{"formula": "triclinic Zn₂Ba₄AsP₃", "sg": "P1", "xc": "SevenNet-0 (machine-learned potential)", "G_Hill [GPa]": 13.24, "E_Hill [GPa]": 34.58, "maximum phonon frequency at Γ (simulation cell) [cm^-1]": 245.1, "isotropic Poisson ratio (VRH)": 0.306, "speed of sound (longitudinal, polycrystalline) [km/s]": 3.262, "transverse acoustic velocity vT in polycrystalline form [km/s]": 1.724}
{"formula": "rhombohedral BiHgAs (112̄0) surface", "sg": "R3m", "case": "8.0 Å slab", "xc": "HSE06", "calculated lowest direct bandgap [eV]": 1.177}
{"formula": "rhombohedral Bi₄Rh₂Mg (101̄1) surface", "sg": "R3̄m", "case": "3.9 Å slab", "xc": "HSE06", "remark": "doubtful: it includes the strain energy of another functional's geometry", "surface energy γ [J m⁻²]": 0.56}
{"formula": "orthorhombic CoVGe (010) surface", "sg": "Pnma", "case": "7.3 Å slab", "xc": "r²SCAN", "workfunction [eV]": 4.77}
{"formula": "Cu₂RhBa", "case": "film with its surfaces parallel to the (112̄0) planes, ca. 8 Å thick, in the ordered crystal's own setting", "xc": "LDA", "density of states N(E) averaged over approximately EF ± 0.2 eV [states/eV per atom]": 0.521}
{"formula": "β-K2SO4-type Ba₂SiO₄", "case": "Ge_Si, substitution level 1/4", "xc": "r2SCAN+rVV10", "calculated widest band gap in the vicinity of the Fermi level [eV]": 5.350, "calculated HOMO-LUMO gap [eV]": 5.350}
{"formula": "orthorhombic Al₄Ni₂MoTi", "sg": "Pmm2", "xc": "r²SCAN", "density of states N(E) averaged over approximately EF ± 0.4 eV [states/eV per atom]": 0.623}
{"formula": "InNiO3", "sg": "Pnma", "case": "(001) surface, 10.2 Å film", "xc": "PBEsol+DMFT", "largest long-lived d-shell local moment in the paramagnetic state [Bohr magnetons]": 1.037, "largest instantaneous d-electron local moment [Bohr magnetons]": 1.450}
{"formula": "NbGe", "case": "film with its surfaces parallel to the (001) planes, thickness t ≈ 10 Å", "xc": "GGA-PBEsol", "workfunction [eV]": 4.14}
{"formula": "rhombohedral PdPt₄S₈", "sg": "R3̄m", "case": "V_S⁰ (3-fold site), 26 atoms per supercell, pure elements as reference", "xc": "LDA", "remark": "doubtful: it includes the strain energy of another functional's geometry", "formation energy [eV]": 2.90}
{"formula": "orthorhombic IrTaSi (001) surface", "sg": "Pnma", "case": "7.3 Å slab", "xc": "LDA", "workfunction [eV]": 4.87}
{"formula": "LaZnAl2Si", "sg": "I4mm", "case": "Hf substituting for La, 1 in 9", "xc": "HSE06", "density of states N(E) averaged over approximately EF ± 0.4 eV [states/eV per atom]": 0.400}
{"formula": "AlB2-type MnB₂", "case": "Lu_Mn, substitution level 1/8", "xc": "HSEsol", "density of states N(E) averaged over approximately EF ± 0.4 eV [states/eV per atom]": 0.139, "spin polarisation near the Fermi level [%]": -0.88, "M_tot per cell [Bohr magnetons]": 2.633, "maximum local spin moment [Bohr magnetons]": 3.819}
{"formula": "orthorhombic ZnCu₂SiS₄", "case": "Cr_Zn, substitution level 1/4", "xc": "r²SCAN", "ΔE_sub [eV]": 0.70}
{"formula": "orthorhombic CrSbS₃", "sg": "Pnma", "xc": "r2SCAN+rVV10", "maximum local spin moment [Bohr magnetons]": 2.893, "observed": "ordered moment = 2.37 μB (for Cr, neutron powder diffraction)"}
{"formula": "monoclinic MoW₂ZrSe₃S₅", "sg": "Pm", "xc": "rev-vdW-DF2", "remark": "doubtful", "k (589 nm)": 0.720}
{"formula": "Zr2TiSe6", "sg": "P-3m1", "case": "V substituting for Zr, 1 in 8", "xc": "r2SCAN+D3(BJ)", "remark": "doubtful: the moment doesn't fit the electron count, so bands are partly filled on this k-mesh", "M_tot per cell [Bohr magnetons]": 1.289, "maximum local spin moment [Bohr magnetons]": 1.547}
{"formula": "Pt2NiGe4", "sg": "R-3m", "case": "(11-20) surface, 7.8 Å film", "xc": "r²SCAN", "workfunction [eV]": 4.77}
{"formula": "trigonal Sn₃Pt₂RhLa₃", "sg": "P31m", "xc": "r²SCAN", "density of states N(E) averaged over approximately EF ± 0.4 eV [states/eV per atom]": 0.380}
{"formula": "tetragonal ZnPt₂Fe", "sg": "P4/mmm", "xc": "LDA", "density of states N(E) averaged over approximately EF ± 0.2 eV [states/eV per atom]": 0.512, "mean magnitude of the group velocity on the Fermi surface [10⁵ m/s]": 5.209, "spin polarisation near the Fermi level [%]": -34.49, "maximum local spin moment [Bohr magnetons]": 2.842}
{"formula": "orthorhombic AlGa₂InAs₄", "sg": "Pmm2", "case": "As_In⁰, 32 atoms per supercell, pure elements as reference", "xc": "OFR2", "remark": "doubtful: it includes the strain energy of another functional's geometry", "formation energy [eV]": 1.89}
{"formula": "trigonal AlIn₂AsSb₂", "sg": "P3m1", "case": "Al_Sb⁰ (site 2 of 4), 36-atom host supercell", "xc": "r²SCAN", "average outward displacement of the defect's nearest neighbors [angstrom]": -0.141, "maximum host-atom displacement [angstrom]": 0.170}
{"formula": "monoclinic Pb₃STe₂", "sg": "C2/m", "xc": "TPSSh", "calculated band gap Eg [eV]": 0.96}
{"formula": "hexagonal Au₂Pd₃Ca", "sg": "P6/mmm", "case": "Cd_Ca, substitution level 1/6", "xc": "r²SCAN", "density of states N(E) averaged over approximately EF ± 0.4 eV [states/eV per atom]": 0.530}
{"formula": "tetragonal PtBa₃O₄", "sg": "I4/mmm", "case": "V_Ba⁰ (4-fold site), 32-atom host supercell", "xc": "r²SCAN", "M_tot per cell [Bohr magnetons]": 2, "maximum local spin moment [Bohr magnetons]": 0.357}
{"formula": "rhombohedral Si₆C", "sg": "R3m", "case": "V_Si⁰ (site 10 of 12), 42-site supercell, μ_Si at the Si-rich limit", "xc": "r²SCAN", "formation energy [eV]": 2.79}
{"formula": "NbCuSn", "sg": "Pnma", "case": "(010) surface, 7.8 Å film", "xc": "BLYP", "remark": "doubtful: it includes the strain energy of another functional's geometry", "surface energy γ [J m⁻²]": 1.14}
{"formula": "trigonal SnPb₂S₂Te (101̄0) surface", "sg": "P3̄m1", "case": "7.4 Å slab", "xc": "HSE06", "electron affinity [eV]": 3.67}
{"formula": "orthorhombic WTaN₂ (110) surface", "sg": "Cmc2₁", "case": "4.1 Å slab", "xc": "GGA-PBEsol", "surface energy γ [J m⁻²]": 2.77}
{"formula": "V4CrMn", "sg": "P4/mmm", "case": "(110) surface, 4.1 Å film", "xc": "HSE06", "calculated band gap Eg [eV]": 0.00}
{"formula": "tetragonal Hf₂CN", "sg": "I4₁/amd", "xc": "rMS-RPBEl", "remark": "doubtful: it includes the strain energy of another functional's geometry", "E_form [eV per atom]": -1.39}
{"formula": "orthorhombic CoMo₂B₂ (100) surface", "sg": "Immm", "case": "7.9 Å slab", "xc": "HSE06", "remark": "doubtful: the cells may differ in a second way, such as a distortion that only some of them made, so their differences needn't come from the stated change", "workfunction [eV]": 4.46}